- rock-salt RbBr (No. 225): B3LYP calculated min. direct gap 5.56 eV; vs measured: band gap = 7.4 eV (rocksalt)
- KAg₂SbS₄ (No. 121), based on the r²SCAN-rVV10 crystal structure: HSE06 with spin-orbit coupling calculated min. direct gap 2.07 eV
- NaInO₂ (sodium indium oxide) (No. 166): hybrid DFT (HSE06) calculated min. direct gap 3.68 eV; vs measured: band gap = 3.9 eV (rhombohedral delafossite, powder, diffuse reflectance spectroscopy)
- antifluorite K₂Se: hybrid DFT (HSE06) calculated min. direct gap 3.10 eV
- Mg3(BO3)2 (Pnnm): PBE0 calculated min. direct gap 8.36 eV
- EuMg2Sb2 (P-3m1): HSE06+D3 calculated min. direct gap 1.66 eV
- monticellite (CaMgSiO₄) (No. 62): revPBE calculated min. direct gap 4.69 eV
- rock-salt BaO (Fm-3m), on the r2SCAN structure: G0W0@r2SCAN calculated min. direct gap 3.85 eV; vs measured: smallest direct gap = 3.98 eV (NaCl type, single crystal, 2 K, direct gap at X point)
- Tl₂TeI₆ (No. 14), based on the r²SCAN-rVV10 crystal structure: B3LYP (remark: it relaxed far from the starting structure) calculated min. direct gap 2.56 eV; vs measured: optical gap = 1.47 eV (optical)
- monoclinic GaTe (No. 12): DFT (r2SCAN) calculated min. direct gap 1.50 eV; vs measured: band gap = 1.66 eV (monoclinic layered, photoluminescence)
- CdI2-type TiCl₂: r2SCAN+D4 calculated min. direct gap 0.91 eV
- Ba₂GdInSe₅ (barium gadolinium indium selenide) (No. 36): rev-vdW-DF2 calculated min. direct gap 0.98 eV; vs measured: band gap = 2.24 eV (diffuse reflectance)
- zinc-blende BeSe (No. 216), r²SCAN-relaxed geometry: evGW0 calculated min. direct gap 6.20 eV; vs measured: smallest direct gap = 5.5 eV (zincblende, direct gap at zone centre)
- PbBi₂S₄ (lead bismuth sulfide) (No. 62): revPBE (remark: it relaxed far from the starting structure) calculated min. direct gap 1.37 eV
- antifluorite K₂Te, based on the r²SCAN-rVV10 crystal structure: an optimally tuned hybrid with spin-orbit coupling calculated min. direct gap 4.11 eV
- α-Li₃N, r²SCAN-relaxed geometry: G0W0@r2SCAN calculated min. direct gap 2.51 eV